First-principles data

Crystal, Symmetry, System, Functional, Remark, Result, experiment
Heusler ScCu2In, "Fm-3m, cubic", -, DFT-r2SCAN, -, a-axis length 6.361 Å; mass density 7.401 g/cc; mean nearest-neighbor separation 2.755 Å; minimum distance from In to its nearest neighbors 2.755 Å; longest In bond length in the first coordination shell 2.755 Å, a = 6.362 Å (MnCu2Al type)
CuC2N3, "Cmcm, orthorhombic", +2% (001) biaxial strain, HSE06+D3, without LO-TO splitting, maximum zone-center phonon frequency (no LO-TO splitting) 2491 1/cm, "unstrained CuC2N3 (Cmcm): highest zone-centre phonon = 2294 cm⁻¹ (powder, Raman and infrared spectroscopy)"
Ga3AlPAs3, "P3m1, trigonal", -2% (0001) biaxial strain, PET-OMat-S+D3(BJ) (machine-learned potential), without LO-TO splitting, maximum zone-center phonon frequency (no LO-TO splitting) 388 1/cm, -
In3GaSe3S, "Cm, monoclinic", +1.5% axial strain along [001] at fixed cross-section, SevenNet-0+D3(BJ) (machine-learned potential), -, E_strain 1.369 meV atom⁻¹; uniaxial stress (tension positive) 1.047 GPa, -
RbBeCl3, "Cmc2_1, orthorhombic", -, TASK, -, calculated lowest direct band-gap energy E_dir 9.007 eV, -
ZnSnSSe, "P2/m, monoclinic", -, DFT-r2SCAN, -, maximum zone-centre phonon frequency ω_max of the modelled cell 216.4 1/cm, -
FeIr3, "Fmmm, orthorhombic", -, AM05, -, density of states N(E) averaged over approximately EF ± 0.4 eV 1.063 states/eV per atom; spin polarization near the Fermi level 0.99 %; maximum local spin moment 2.394 μB, -
V5Cr, "Cmmm, orthorhombic", -, r2SCAN-L, -, volume per atom 13.0 Å³ per atom, -